At the MACE-MPA-0 (machine-learned potential) level, FeB-type titanium monosilicide (Pnma) (+1.5% biaxial strain in the (010) plane) shows a volume of 15.0 Å^3/atom. At the r2SCAN+rVV10 level, PbCaZr2O6 (Cmmm) shows a volume of 13.6 Å^3/atom. At the PBE level, ordered CsNiCl1.5I1.5 (Cm) (spins ferromagnetic) shows a volume of 35.0 Å^3/atom. At the PET-OMAD-S (machine-learned potential) level, Ag9InAuBi (P3m1) shows a volume of 18.0 Å^3/atom. According to MEAM (force field), rock-salt titanium nitride (-1.5% biaxial strain in the (001) plane) has a volume of 9.4 Å^3/atom. Experimentally, unstrained TiN (Fm-3m) has a volume of 9.51 Å³/atom (diffraction). At the LDA level, L10 FeNi (P4/mmm) shows a volume of 10.4 Å^3/atom. Experiment gives FeNi (P4/mmm) a volume of 11.49 Å³/atom (diffraction). According to LDA, Nb2TiVO8 (Cm) has a volume of 12.3 Å^3/atom. According to r2SCAN, ZrSi4CGe4 (Imm2) has a volume of 20.0 Å^3/atom. According to PET-OMat-S (machine-learned potential), Sn3S2Se (I4/mmm) has a volume of 25.9 Å^3/atom. According to MACE-MPA-0 (machine-learned potential), lead metastannate (Amm2) (-1% uniaxial strain along [001]) has a volume of 14.3 Å^3/atom. Experimentally, unstrained PbSnO3 (Fd-3m) has a volume of 15.39 Å³/atom (diffraction). At the PBEsol level, ordered Sn0.5Ge0.5AlO3 (R3) shows a volume of 10.2 Å^3/atom. According to optB88-vdW, yttrium orthoaluminate (R-3c) (started as R3c) has a volume of 10.2 Å^3/atom. As measured, YAlO3 (P63/mmc) has a volume of 12.34 Å³/atom (diffraction). According to PBE+U, LiCoCrF6 (P-31c) has a volume of 11.1 Å^3/atom. According to MACE-MPA-0 (machine-learned potential), FeVAs2 (Pmn2_1) has a volume of 14.5 Å^3/atom. At the PBE level, FeBrCl (P4/nmm) shows a volume of 22.3 Å^3/atom. At the PBE level, Fe2Co3Ni2 (I4mm) shows a volume of 11.1 Å^3/atom. At the PBE level, ordered PbTe0.5S0.5 (R-3m) (-1% uniaxial strain along [11-20]) shows a volume of 31.3 Å^3/atom. At the PBE+D3(BJ) level, NbSSe (P-3m1) shows a volume of 19.4 Å^3/atom. At the PBEsol level, YScTi2O7 (C2) (-1% uniaxial strain along [100]) shows a volume of 13.7 Å^3/atom. According to revPBE, MgFeTe2 (P-4m2) (remark: not the ground state) has a volume of 33.0 Å^3/atom. At the PBEsol level, beta-Sn-type indium antimonide (+0.8% biaxial strain in the (001) plane) shows a volume of 27.0 Å^3/atom. Experiment gives unstrained InSb (F-43m) a volume of 33.98 Å³/atom (diffraction). At the PBE level, SnSiGe2 (P3m1) shows a volume of 25.8 Å^3/atom. At the PET-OMat-S (machine-learned potential) level, fcc gold shows a volume of 17.9 Å^3/atom. Experiment gives it a volume of 16.88 Å³/atom (293 K, diffraction). At the bond-order (force field) level, hexagonal cadmium telluride shows a volume of 34.1 Å^3/atom. In the lab, CdTe (F-43m) shows a volume of 34.01 Å³/atom (diffraction).